{"compound": "Ni6Ga2Cd", "space_group": "C2/m", "method": "PET-OMat-S (machine-learned potential)", "atomic volume [Å^3/atom]": 12.5}
{"compound": "Co4PdPt3", "space_group": "Cm", "method": "EAM (force field)", "atomic volume [Å^3/atom]": 12.7}
{"compound": "rutile vanadium(IV) oxide", "method": "PET-OMat-S (machine-learned potential)", "atomic volume [Å^3/atom]": 10.3, "measured": "volume = 9.77 Å³/atom (diffraction)"}
{"compound": "NbMoSe4", "space_group": "R3m", "system": "at 4 GPa", "method": "r²SCAN+D3(BJ)", "atomic volume [Å^3/atom]": 19.6}
{"compound": "dicalcium stannate", "space_group": "Pbam", "system": "(100) biaxial strain, ε = +2%", "method": "r²SCAN", "atomic volume [Å^3/atom]": 13.5, "measured": "unstrained Ca2SnO4 (Pbam): volume = 13.02 Å³/atom (diffraction)"}
{"compound": "tungsten(VI) sulfide", "space_group": "Pm-3m", "system": "[111] axis strained uniaxially by -0.5%", "method": "r²SCAN", "remark": "doubtful: the k-mesh, or the interpolation on it, may be too coarse", "atomic volume [Å^3/atom]": 25.4}
{"compound": "GeSeTe", "space_group": "Immm", "method": "rVV10", "atomic volume [Å^3/atom]": 31.1}
{"compound": "L21-TiNi2Al", "method": "HSEsol", "atomic volume [Å^3/atom]": 12.2}
{"compound": "NiCo5Ge3", "space_group": "P63/mcm", "system": "at 4 GPa", "method": "SevenNet-l3i5 (machine-learned potential)", "atomic volume [Å^3/atom]": 11.4}
{"compound": "NbNi2Si", "space_group": "Fm-3m", "method": "SevenNet-0 (machine-learned potential)", "atomic volume [Å^3/atom]": 12.9}
{"compound": "AlGa3N4", "space_group": "Pmm2", "method": "PET-OMat-S (machine-learned potential)", "atomic volume [Å^3/atom]": 11.5}
{"compound": "bcc elemental thallium", "method": "LDA", "atomic volume [Å^3/atom]": 27.0, "measured": "volume = 29.25 Å³/atom (diffraction)"}
{"compound": "MnRhAgSn", "space_group": "F-43m", "method": "GGA-PBEsol", "atomic volume [Å^3/atom]": 16.0}
{"compound": "yttrium zirconate", "space_group": "Fd-3m", "method": "HSE", "atomic volume [Å^3/atom]": 13.0}
{"compound": "Mg2SnCdS4", "space_group": "C2/m", "method": "PET-MAD-S 1.6 (machine-learned potential)", "atomic volume [Å^3/atom]": 20.1}
{"compound": "ilmenite nickel titanium trioxide", "space_group": "R-3", "system": "at 8 GPa", "method": "SevenNet-0 (machine-learned potential)", "atomic volume [Å^3/atom]": 9.8, "measured": "NiTiO3 (R-3) at ambient pressure: volume = 10.08 Å³/atom (diffraction)"}
{"compound": "HgInTeI", "space_group": "P3m1", "system": "+0.8% biaxial strain in the (0001) plane", "method": "r²SCAN+D3(BJ)", "atomic volume [Å^3/atom]": 37.1}
{"compound": "Ru4Cu3Ag2", "space_group": "Imm2", "system": "at 4 GPa", "method": "GGA-PBEsol", "atomic volume [Å^3/atom]": 13.2}
{"compound": "4H-zinc monosulfide", "space_group": "P63mc", "system": "[1-100] axis strained uniaxially by -1%", "method": "PET-MAD-S 1.6 (machine-learned potential)", "atomic volume [Å^3/atom]": 19.5, "measured": "unstrained ZnS (4-layer polytype, P63mc): volume = 19.81 Å³/atom (diffraction)"}
{"compound": "LaZrN2", "space_group": "R-3m", "system": "+2.25% biaxial strain in the (0001) plane", "method": "PET-MAD-S 1.6 (machine-learned potential)", "atomic volume [Å^3/atom]": 15.1}
{"compound": "In2Ga2As3Sb", "space_group": "Fmm2", "method": "GGA-PBEsol", "atomic volume [Å^3/atom]": 26.8}
{"compound": "YTaN2O", "space_group": "P4mm", "system": "at 2.5 GPa", "method": "PET-MAD-S 1.6+D3(BJ) (machine-learned potential)", "atomic volume [Å^3/atom]": 13.1}
{"compound": "silicon monophosphide", "space_group": "Pnnm", "system": "at 8 GPa", "method": "LDA", "atomic volume [Å^3/atom]": 15.7, "measured": "SiP (Cmc21) at ambient pressure: volume = 20.64 Å³/atom (293 K, diffraction)"}
{"compound": "TiVMn2S8", "space_group": "P1", "method": "r²SCAN+rVV10", "atomic volume [Å^3/atom]": 18.4}